Simulation summary

Task: estimate the PBE+D3(BJ) result for β-gallium selenide.
Answer: mean atomic volume 24.5 Å3/atom
In the lab, it shows a volume of 24.24 Å³/atom (diffraction).

Q: What does GFN1-xTB (tight binding) give for B1 silver chloride (at a pressure of 2 GPa) (remark: doubtful)?
A: The directional harmonic mean hole mass ⟨1/mh*⟩⁻¹ is 0.904 m0.

Q: What does PBE+U give for Na2HgFeF7 (space group Ima2)?
A: The formation enthalpy is -2.51 eV per atom.

Task: estimate the PET-OMAD-S (machine-learned potential) result for monoclinic IrPtGeSi (space group #6).
Answer: lowest optical phonon frequency at Γ (imaginary shown as negative) 63.73 cm^-1

Task: estimate the DFT-PBE result for monoclinic InAlO3 (space group #8).
Answer: average distance from the In site to its first coordination shell 2.159 Å

Q: What does DFT-PBE give for tetragonal Pb2FeNbO6 (space group #123) (uniaxial strain ε = -1% along [001]) (remark: not the ground state)?
A: The length of lattice vector a is 3.997 Å, the cell parameter along the c axis is 8.121 Å, the density is 8.437 g/cm³, the average nearest-neighbor distance is 2.129 Å, the shortest Fe nearest-neighbour distance is 1.998 Å and the longest Fe bond length in the first coordination shell is 2.078 Å.
When unstrained PbNb0.5Fe0.5O3 (alloy, rhombohedral perovskite, R3m) is measured, the density is 8.47 g/cm³ (ceramic, 298 K, X-ray density, X-ray diffraction).

Task: estimate the DFT-PBEsol result for monoclinic Ir2Cu3Al3 (space group #12).
Answer: DOS within ~0.2 eV of EF 0.301 states/eV per atom

Q: What does DFT (LDA) give for Cs3Bi (space group Fm-3m)?
A: The incompressibility is 15 GPa.

Task: estimate the DFT-PBEsol result for orthorhombic K4PbI6 (space group #55) (cell parameters taken from Tl4PbI6).
Answer: average nearest-neighbor distance 3.300 Å and mean bond length between the K site and its 9 nearest neighbours 3.610 Å

Q: What does GFN1-xTB (tight binding) give for hexagonal W3MoSe8 (space group #187) (-2% (0001) biaxial strain)?
A: The computed band gap Eg is 1.13 eV.

Q: What does DFT-PBE give for RhCo (space group R-3m)?
A: The net magnetic moment μ is 0.93 Bohr magnetons per atom.

Task: estimate the PBEsol0 result for tetragonal YTiAl2O6 (space group #121) (cell parameters taken from YLuAl2O6).
Answer: computed band gap Eg 3.22 eV

Q: What does BLYP+U give for NiHgF3 (space group Pm-3m) (spins ferromagnetic)?
A: The DOS within ~0.4 eV of EF is 0.343 states/eV per atom, the degree of spin polarisation around EF is 1.43 % and the largest local spin magnetic moment μ_spin is 1.895 μB.

Q: What does DFT-PBE give for monoclinic In2GaAlO6 (space group #8) (uniaxial strain ε = +1.6% along [010])?
A: The longest O bond length in the first coordination shell is 2.222 Å and the mean strain normal to the load axis is -0.443 %.

Task: estimate the DFT-r2SCAN result for monoclinic HfZrSi2O8 (space group #12).
Answer: mean atomic volume 12.7 Å3/atom

Task: estimate the MACE-MPA-0 (machine-learned potential) result for TiSi (space group Pm-3m) (at 1.5 GPa) (remark: without LO-TO splitting).
Answer: maximum zone-center phonon frequency (no LO-TO splitting) 250 cm^-1